Simulation summary

With r2SCAN, we obtain for LaMnBiO [P4/nmm] (at 4 GPa) a hole mass (harmonic mean over directions) of 0.362 m_e and a largest spin moment on one atom of 4.086 μB.
With PET-MAD-S 1.6 (machine-learned potential), we obtain for Al2NP [Pmc21, #26] an elastic Debye temperature of 694.1 K.
With SevenNet-l3i5 (machine-learned potential), we obtain for the strontium magnesium oxide SrMgO2 [R-3m, #166] a shear modulus (Hill average) of 44.81 GPa, a Young's modulus (Hill average) of 115.0 GPa, an elastic constant C11 of 136.5 GPa, an elastic constant C12 of 67.73 GPa, an elastic constant C13 of 45.55 GPa and an elastic constant C33 of 212.1 GPa.
With r2SCAN, we obtain for zinc-blende GaAs [F-43m] (remark: without LO-TO splitting) a highest zone-center phonon of 265 cm⁻¹. When it is measured, the highest zone-centre phonon is 269.1 cm⁻¹ (polycrystal, 295 K, micro-Raman).
Calculations on the hafnium niobium nitride HfNb2N3 [I4/mmm, #139] (+1.5% biaxial strain in the (110) plane) with r²SCAN+SOC yield a density of states within about 0.2 eV of the Fermi level of 0.309 states/eV per atom.
Calculations on GeS2 (germanium(IV) sulfide) [Ibam, #72] with SCAN yield an electron effective mass of 0.64 electron masses.
With PBEsol, we obtain for the calcium aluminum titanium oxide CaAl2TiO6 [R32, #155] a calculated band gap of 2.3 eV.
Calculations on Ni2In-type GaMnPt (spins ferromagnetic) with LDA yield a magnetic moment of 1.2 μB per atom. Measurements on GaMnPt (P63/mmc) find a saturation moment per atom of 1.1 μB (single crystal, 2 K, SQUID-VSM magnetometry).
Calculations on Cu4HgS3Se2 [Cm, #8] with LDA yield a density of states within about 0.2 eV of the Fermi level of 0.731 states/eV per atom.
Calculations on MoSeTe [P63mc, #186] (at 4 GPa) with LDA yield a calculated band gap of 0.4 eV.
Calculations on the lead mercury zinc sulfide PbHg2Zn2S5 [Imm2, #44] with PBE yield a formation energy of -0.4 eV per atom.
Calculations on the tungsten tantalum sulfide WTaS4 [P-6m2, #187] with rev-vdW-DF2 yield a volume of 19 Å³ per atom.
Calculations on rock-salt vanadium monocarbide with PBE yield a volume of 9 Å³ per atom. Measurements on VC (Fm-3m) find a volume of 9.14 Å³/atom (diffraction).
With PBE+rVV10L, we obtain for the zirconium ruthenium carbide ZrRu3C [Pm-3m, #221] (remark: without LO-TO splitting) a highest zone-center phonon of 525 cm⁻¹.
Calculations on FeSe [Cmme] (+2.4% biaxial strain in the (001) plane) with LAK yield a largest spin moment on one atom of 2.940 μB.
With PBE, we obtain for the gallium aluminum nitride GaAlN2 [Pmc21, #26] (-1% uniaxial strain along [010]) a volume of 11 Å³ per atom.
With PBEsol+D3, we obtain for trigonal tellurium [P3121, #152] (-3% biaxial strain in the (0001) plane) (remark: without LO-TO splitting) a highest zone-center phonon of 113 cm⁻¹. In the lab, unstrained Te (P3221) shows a highest zone-centre phonon of 141 cm⁻¹ (Raman at room temperature).
With PBE, we obtain for a nanosheet of SSeTi (+2.4% biaxial strain in its plane) a mean distance to the nearest neighbour of 2.487 Å, a height between the outermost atoms of 2.891 Å, a shortest distance from S to its first shell of neighbours of 2.430 Å and a longest distance from S to its first shell of neighbours of 2.430 Å.
Calculations on PbSiBi2 [P3m1] with LAK yield a calculated band gap of 0.0 eV.
Calculations on GePd6SiSn [P-6, #174] with PBE yield a density of states within about 0.2 eV of the Fermi level of 0.218 states/eV per atom.
With GW (G0W0@PBE), we obtain for TiNF (titanium nitride fluoride) [F-43m, #216] a calculated smallest direct gap of 3.368 eV.
Calculations on columbite titania with GLLB-SC yield a calculated band gap of 4.7 eV. In experiments on TiO2 (Pbcn), the band gap is 3.18 eV (powder, nanostructure, valence-loss EELS and UV-VIS diffuse reflectance).
With vdW-DF-C09, we obtain for anatase-type zirconium dioxide a volume of 14 Å³ per atom. Measurements on ZrO2 (P21/c) find a volume of 11.74 Å³/atom (diffraction).
With LDA, we obtain for the bismuth ruthenium aluminum oxide BiRu2AlO6 [R3, #146] a calculated band gap of 0.0 eV.
With vdW-DF-cx, we obtain for the hafnium manganese germanide HfMnGe [P-62m, #189] a density of states within about 0.2 eV of the Fermi level of 0.927 states/eV per atom, a spin polarisation near the Fermi level of -22.79 % and a largest spin moment on one atom of 2.239 μB.
With PBE, we obtain for the hafnium cobalt palladium germanide Hf3CoPd2Ge3 [Amm2, #38] (on the lattice of Ti3CoPd2Ge3) a mean distance to the nearest neighbour of 2.498 Å and a mean distance from the Hf site to its first shell of neighbours of 2.815 Å.
Calculations on alpha-V2O5 [Pmmn] (+3% biaxial strain in the (100) plane, other dimensions held) with r2SCAN yield an electron effective mass of 2.94 electron masses.
With PBE, we obtain for CoGeNiSi [P4mm, #99] (remark: doubtful) a density of states within about 0.2 eV of the Fermi level of 0.528 states/eV per atom.
Calculations on the magnesium manganese fluoride MgMnF4 [Cmmm, #65] with PBEsol yield a formation energy of -2.9 eV per atom.
With PBEsol, we obtain for NbAlCoNi intermetallic [Pmmm, #47] a lowest optical phonon at the zone centre (negative if imaginary) of -51.36 cm⁻¹.
With PBE0@PBE, we obtain for the cadmium zinc selenide Cd2ZnSe3 [I-4m2, #119] a calculated smallest direct gap of 2.155 eV. In experiments on Cd2ZnSe3 (alloy, P63mc), the band gap is 1.99 eV (295 K, photoluminescence).
Calculations on the strontium hafnium tin oxide Sr2HfSnO6 [I4/m, #87] with r2SCAN yield a calculated smallest direct gap of 5.021 eV.